Calculated properties

At the GGA-PBE level, tetragonal Sr2BiNbO6 (P4/mmm, tetragonal) shows a near-Fermi-level density of states (DOS, window half-width ≈ 0.2 eV) of 0.137 states/eV per atom.

According to TPSS, orthorhombic iron diantimonide (FeSb2) (Pnnm, orthorhombic) (remark: doubtful) has a near-Fermi-level density of states (DOS, window half-width ≈ 0.2 eV) of 0.323 states/eV per atom.

At the PW91 level, hexagonal tantalum heminitride (P-31m, trigonal) shows a near-Fermi-level density of states (DOS, window half-width ≈ 0.2 eV) of 0.348 states/eV per atom.

At the r²SCAN+rVV10 level, cubic Pt3Al (Pm-3m, cubic) (+0.8% (001) biaxial strain) shows a near-Fermi-level density of states (DOS, window half-width ≈ 0.2 eV) of 0.657 states/eV per atom and a mean Fermi velocity ⟨vF⟩ of 3.946 10⁵ m/s.

At the GGA-PBE level, tetragonal La2NiAlO6 (P4/mmm, tetragonal) (at p = 5 GPa) (remark: doubtful) shows a near-Fermi-level density of states (DOS, window half-width ≈ 0.2 eV) of 0.104 states/eV per atom and a spin polarization ratio near the Fermi energy of 2.39 %.

According to GGA-PBEsol, cubic V3Pt (Pm-3n, cubic) (lattice parameters set to Ti3Pt values) has a near-Fermi-level density of states (DOS, window half-width ≈ 0.2 eV) of 1.618 states/eV per atom and a maximum local spin moment of 0.000 Bohr magnetons.

According to GGA-PBEsol, MgZr2N3Cl (P4/mmm) (remark: doubtful) has a near-Fermi-level density of states (DOS, window half-width ≈ 0.2 eV) of 0.133 states/eV per atom.

According to PW91, cubic ZrNbF6 (Fm-3m, cubic) (+0.5% (111) biaxial strain) has a near-Fermi-level density of states (DOS, window half-width ≈ 0.2 eV) of 1.064 states/eV per atom, a strain energy of 0.052 meV atom⁻¹ and a direction-averaged in-plane stress σip (positive for tension) of 0.106 GPa.

At the GGA-PBE level, hexagonal Ni2In (remark: doubtful) shows a near-Fermi-level density of states (DOS, window half-width ≈ 0.2 eV) of 0.618 states/eV per atom.

At the SCAN level, cubic MgAl2 (Fd-3m, cubic) ((001)-plane biaxial strain: +1.5%, cell clamped out of plane) shows a near-Fermi-level density of states (DOS, window half-width ≈ 0.2 eV) of 0.338 states/eV per atom, a strain energy of 3.544 meV atom⁻¹ and a direction-averaged in-plane stress σip (positive for tension) of 2.043 GPa.

At the GGA-PBEsol level, tetragonal perovskite monostrontium ruthenate (I4/mcm, tetragonal) ((001)-plane biaxial strain: +1%, cell clamped out of plane) shows a near-Fermi-level density of states (DOS, window half-width ≈ 0.2 eV) of 0.551 states/eV per atom, a spin polarization ratio near the Fermi energy of -19.87 %, a maximum local spin moment of 0.867 Bohr magnetons, a strain energy of 2.983 meV atom⁻¹ and a direction-averaged in-plane stress σip (positive for tension) of 3.905 GPa. In experiments on SrRuO3 (Pnma), the ordered moment is 1.4 μB (for Ru, at a low temperature, by neutron diffraction, on a powder).

At the PBE+D3(BJ) level, trigonal AuSbAsCl (P3m1, trigonal) shows a near-Fermi-level density of states (DOS, window half-width ≈ 0.2 eV) of 0.409 states/eV per atom.

According to r²SCAN, orthorhombic AlBAsSb (Pmm2, orthorhombic) has a near-Fermi-level density of states (DOS, window half-width ≈ 0.2 eV) of 0.035 states/eV per atom.

According to GGA-PBEsol, tetragonal Cr2In (I4/mmm, tetragonal) has a near-Fermi-level density of states (DOS, window half-width ≈ 0.2 eV) of 0.912 states/eV per atom, a mean Fermi velocity ⟨vF⟩ of 2.848 10⁵ m/s, a GH of 89.33 GPa, an E_Hill of 229.4 GPa, an elastic stiffness constant C11 of 313.3 GPa and an elastic stiffness constant C12 of 114.8 GPa.

At the GGA-PBEsol level, trigonal TiVC (P3m1, trigonal) shows a near-Fermi-level density of states (DOS, window half-width ≈ 0.2 eV) of 1.101 states/eV per atom and a mean Fermi velocity ⟨vF⟩ of 2.174 10⁵ m/s.

According to GGA-PBEsol, ZrAl3-type Pd3Tl (I4/mmm, tetragonal) (+1% (110) biaxial strain) (remark: doubtful) has a near-Fermi-level density of states (DOS, window half-width ≈ 0.2 eV) of 0.369 states/eV per atom.

At the GGA-PBEsol level, orthorhombic K2CoTiO4 (Pmm2, orthorhombic) (remark: doubtful) shows a near-Fermi-level density of states (DOS, window half-width ≈ 0.2 eV) of 0.207 states/eV per atom, a spin polarization ratio near the Fermi energy of -8.66 % and a maximum local spin moment of 0.276 Bohr magnetons.

According to r²SCAN, tetragonal TiHfCN (P4/mmm, tetragonal) ((001)-plane biaxial strain: +2%, cell clamped out of plane) has a near-Fermi-level density of states (DOS, window half-width ≈ 0.2 eV) of 0.307 states/eV per atom, a mean Fermi velocity ⟨vF⟩ of 6.564 10⁵ m/s, a strain energy of 16.51 meV atom⁻¹ and a direction-averaged in-plane stress σip (positive for tension) of 11.53 GPa.

According to r²SCAN, CoAgSn2 (Pmn21) has a near-Fermi-level density of states (DOS, window half-width ≈ 0.2 eV) of 0.530 states/eV per atom.

According to r²SCAN, orthorhombic KSbCuO3 (Imm2, orthorhombic) has a near-Fermi-level density of states (DOS, window half-width ≈ 0.2 eV) of 0.195 states/eV per atom.

At the SCAN level, trigonal CuGaOSe (P3m1, trigonal) (lattice parameters set to CuGaOTe values) shows a near-Fermi-level density of states (DOS, window half-width ≈ 0.2 eV) of 0.425 states/eV per atom.

At the GGA-PBE level, tetragonal TaVSe5 (I4mm, tetragonal) (at p = 4 GPa) shows a near-Fermi-level density of states (DOS, window half-width ≈ 0.2 eV) of 0.618 states/eV per atom.

At the MS2 level, Nb4Sb2O (P-6m2) (remark: doubtful) shows a near-Fermi-level density of states (DOS, window half-width ≈ 0.2 eV) of 0.289 states/eV per atom.

According to optB88-vdW, orthorhombic WVC2 (Pmm2, orthorhombic) has a near-Fermi-level density of states (DOS, window half-width ≈ 0.2 eV) of 0.751 states/eV per atom and a mean Fermi velocity ⟨vF⟩ of 2.904 10⁵ m/s.

At the r²SCAN level, monoclinic Hf3Zr2N5 (C2/m, monoclinic) (uniaxial [100] strain of -3%, laterally clamped) shows a near-Fermi-level density of states (DOS, window half-width ≈ 0.2 eV) of 0.300 states/eV per atom, a strain energy of 15.86 meV atom⁻¹ and an axial stress under uniaxial loading (tensile positive) of -14.72 GPa.

According to GGA-PBEsol, tetragonal Pd4Se (P-421c, tetragonal) (+1% (001) biaxial strain) has a near-Fermi-level density of states (DOS, window half-width ≈ 0.2 eV) of 0.472 states/eV per atom, a strain energy of 1.319 meV atom⁻¹ and a direction-averaged in-plane stress σip (positive for tension) of 1.536 GPa.

According to GGA-PBE, orthorhombic Pt5Ga3 (Cmmm, orthorhombic) (at p = 10 GPa) has a near-Fermi-level density of states (DOS, window half-width ≈ 0.2 eV) of 0.333 states/eV per atom.

At the r²SCAN level, wurtzite gallium bismide (remark: doubtful) shows a near-Fermi-level density of states (DOS, window half-width ≈ 0.2 eV) of 0.033 states/eV per atom.

At the rSCAN level, hexagonal TaMoN2 (P63/mmc, hexagonal) shows a near-Fermi-level density of states (DOS, window half-width ≈ 0.2 eV) of 0.316 states/eV per atom.

At the GGA-PBE level, hexagonal trinickel nitride (Ni3N) (P6322, hexagonal) shows a near-Fermi-level density of states (DOS, window half-width ≈ 0.2 eV) of 0.602 states/eV per atom.

According to DFT-LDA, tetragonal IrCoAl2 (P4/mmm, tetragonal) has a near-Fermi-level density of states (DOS, window half-width ≈ 0.2 eV) of 0.370 states/eV per atom, a mean Fermi velocity ⟨vF⟩ of 3.495 10⁵ m/s and a maximum local spin moment of 0.000 Bohr magnetons.

At the GGA-PBEsol level, orthorhombic TaW (Cmmm, orthorhombic) shows a near-Fermi-level density of states (DOS, window half-width ≈ 0.2 eV) of 0.757 states/eV per atom and a mean Fermi velocity ⟨vF⟩ of 6.339 10⁵ m/s.